| compound | space group | system | theory | remark | result | expt. |
|---|---|---|---|---|---|---|
| KI | No. 225 | - | vdW-DF2 | - | enthalpy of formation -1.63 eV per atom | formation enthalpy -327.9 kJ/mol (298 K) |
| antifluorite Na<sub>2</sub>Se | - | geometry optimized at the r²SCAN+rVV10 level | PBE0 | - | calculated direct gap E<sub>g</sub>^dir 3.69 eV | - |
| hcp Gd | P63/mmc | - | r2SCAN0 | - | volume 35.3 A^3/atom | volume 33.05 Å³/atom (106 K, diffraction) |
| InNaO<sub>2</sub> | No. 166 | - | HSEsol | - | calculated VBM–CBM gap 3.65 eV | band gap 3.9 eV (powder) |
| NaInTe2 | I4/mcm | - | optB88-vdW | - | volume 31.5 A^3/atom | volume 31.53 Å³/atom (diffraction) |
| NaCl | - | - | HSEsol | of the electrons alone, at long wavelengths | refractive index n 1.56; birefringence δ 0.000 | refractive index 1.544 (halite, cubic, at 589 nm) |
| langasite-type TaGa<sub>3</sub>Sr<sub>3</sub>Si<sub>2</sub>O<sub>14</sub> | - | - | HSE06+D3 | - | calculated direct gap E<sub>g</sub>^dir 6.02 eV | - |
| CuPbAsS<sub>3</sub> | No. 31 | - | B3LYP | of the electrons alone, at long wavelengths | refractive index n 2.56; birefringence δ 0.181 | - |